Simulation summary

Formula & Space group & Case & observed & Theory & Remark & Result \\
\hline
ordered Mg₂Ge₀.₅Si₀.₅O₄ & P3m1 & +1.6% uniaxial strain along [0001] & - & GGA-PBEsol & - & lattice constant a 5.946 Å; lattice constant c 4.949 Å; density 3.572 g/cm³; mean distance to the nearest neighbour 1.814 Å; shortest distance from Ge to its first shell of neighbours 1.738 Å; longest distance from Ge to its first shell of neighbours 1.792 Å \\
ZnInAlO₄ & Imma & - & - & r²SCAN & - & mean electron mass 0.28 electron masses \\
ordered In₀.₅Al₀.₂₅Ga₀.₂₅As₀.₇₅Sb₀.₂₅ & Amm2 & Amm2 order with 50% unlike pairs & - & GGA-PBEsol & - & volume 27 Å³ per atom \\
Mo₃NbS₈ & P-6m2 & - & - & rev-vdW-DF2 & - & calculated band gap 0.0 eV \\
ordered In₀.₅Ga₀.₃₇₅Al₀.₁₂₅N & P-4 & +3% biaxial strain in the (001) plane, other dimensions held & - & GGA-PBEsol & - & mean electron mass 0.05 electron masses \\
ordered BiSbSe₀.₅Te₂.₅ & Cm & - & - & LDA & - & volume 31 Å³ per atom \\
AuInSe₂ & P3m1 & - & - & r²SCAN & doubtful: it includes the strain energy of another functional's geometry & energy of formation -0.3 eV per atom \\
ordered Rb₀.₅K₀.₅Re₂As₂ & C2/m & +1.5% biaxial strain in the (010) plane, other dimensions held & - & LDA & - & density of states within about 0.2 eV of the Fermi level 0.523 states/eV per atom \\
Mo₃ReS₈ & P-6m2 & at 2 GPa & - & r2SCAN+rVV10 & - & density of states within about 0.4 eV of the Fermi level 0.237 states/eV per atom \\
In4Se3S & P3m1 & +1.2% biaxial strain in the (0001) plane & - & PBE+D3(BJ) & - & energy relative to the unstrained cell 1.885 meV/atom; mean in-plane stress, positive in tension 0.872 GPa \\
ordered In₀.₅Ga₀.₅AlS₃ & R3 & - & - & MACE-MPA-0+D3(BJ) (machine-learned potential) & - & shear modulus (Hill average) 37.44 GPa; Young's modulus (Hill average) 99.41 GPa; elastic constant C11 157.8 GPa; elastic constant C12 79.86 GPa; elastic constant C13 59.34 GPa; elastic constant C33 154.5 GPa \\
ordered LiTa₀.₅Nb₀.₅O₃ & R-3 & +1.6% biaxial strain in the (0001) plane & - & GGA-PBEsol & - & energy relative to the unstrained cell 3.587 meV/atom; mean in-plane stress, positive in tension 3.757 GPa \\
Ga₇P₆As & R3m & - & - & MS2 & doubtful: it includes the strain energy of another functional's geometry & energy of formation -0.4 eV per atom \\
tin(IV) oxide & P6₂22 & - & SnO2 (rutile, P42/mnm): band gap 3.6 eV (single crystal) & HSE & - & calculated band gap 3.5 eV \\
rock-salt NaF & Fm-3m & at 9 GPa & NaF (Fm-3m) at ambient pressure: volume 12.44 Å³/atom (303 K, diffraction) & LDA & - & volume 10 Å³ per atom \\
W2S3Se & - & sheet, +2% biaxial strain in its plane & - & Stillinger-Weber (force field) & - & energy relative to the unstrained cell 10.71 meV/atom; mean in-plane stress, positive in tension 2.821 N/m \\